Computed values

Ru3Al (space group Fm-3m)
functional: HSE06
calculated band gap: 0.0 eV

Ba2TiSnO6 (space group Amm2)
functional: DD-PBE0
calculated band gap: 4.1 eV

PbGaAlSe4 (space group P4/nbm)
functional: r2SCAN
calculated band gap: 1.6 eV

Ca2SSe (space group P4/mmm), -0.75% biaxial strain in the (001) plane
functional: HSE06
calculated band gap: 3.2 eV

ZrSiO4 (space group I41/amd), -1% biaxial strain in the (110) plane
functional: TPSSh
calculated band gap: 5.8 eV
measured: unstrained ZrSiO4 (body-centred tetragonal, I41/amd): band gap = 6.5 eV (approximate)

Rb2InSbI6 (space group R3), external pressure of 1 GPa
functional: HISS+SOC
calculated band gap: 0.4 eV

InGa3P3Sb (space group P3m1), +1.6% biaxial strain in the (11-20) plane
functional: AM05
calculated band gap: 0.0 eV

SrSn3O4 (space group P-62c), fixed BaSn3O4 cell
functional: HSE06
calculated band gap: 2.6 eV

CsInSe2 (space group C2/c)
functional: B3PW91
calculated band gap: 3.4 eV
measured: CsInSe2 (phase not stated): band gap = 2.81 eV

Mg5CdS2Se4 (space group P1)
functional: HISS+SOC
calculated band gap: 3.8 eV

W2Si3C5 (space group R3m)
functional: HSE06
calculated band gap: 0.0 eV

GaBP2 (space group P3m1), +0.8% biaxial strain parallel to (10-10)
functional: PBEsol
remark: doubtful: the gap is so narrow that the bands may be crossed or inverted
calculated band gap: 0.1 eV

BaZnGa (space group Imm2), fixed SrZnGa cell
functional: HSE03+SOC
calculated band gap: 0.0 eV

CsScS2 (space group P63/mmc), -3% uniaxial strain along [1-100]
functional: HSE06
calculated band gap: 2.5 eV

In5GaAs2Sb4 (space group P3m1)
functional: HISS+SOC
remark: doubtful: so small a gap may close between the k-points
calculated band gap: 0.1 eV

AgSc2AsSe2 (space group I-4m2), +1% uniaxial deformation along [100]
functional: DD-r2SCANH
calculated band gap: 2.1 eV

ordered Zn2Se0.5S0.5Po (space group I-4)
functional: HSEsol
calculated band gap: 1.3 eV

RhSn2 (space group Fm-3m), -1% biaxial strain parallel to (001)
functional: HISS
calculated band gap: 0.0 eV
measured: unstrained RhSn2 (C16, I4/mcm): band gap = 0 eV (a metal, no gap)

K2NaSb (space group F-43m)
functional: r2SCAN+D3(BJ)
calculated band gap: 1.3 eV

TiVS4 (space group P2/m)
functional: OFR2
calculated band gap: 0.0 eV

Cu3Au-type TiPt3, +1% uniaxial deformation along [111]
functional: LAK
calculated band gap: 0.0 eV

HfGe (space group Fm-3m)
functional: AM05
calculated band gap: 0.0 eV
measured: HfGe (Pnma): band gap = 0 eV (metallic, no gap)

TlGaF4 (space group P4/mmm), fixed CsGaF4 cell
functional: DD-RSH-CAM
calculated band gap: 7.7 eV

ZGP (space group P-4m2)
functional: WC
remark: doubtful: the gap is so narrow that the bands may be crossed or inverted
calculated band gap: 0.1 eV
measured: ZnGeP2 (I-42d): band gap = 2.2 eV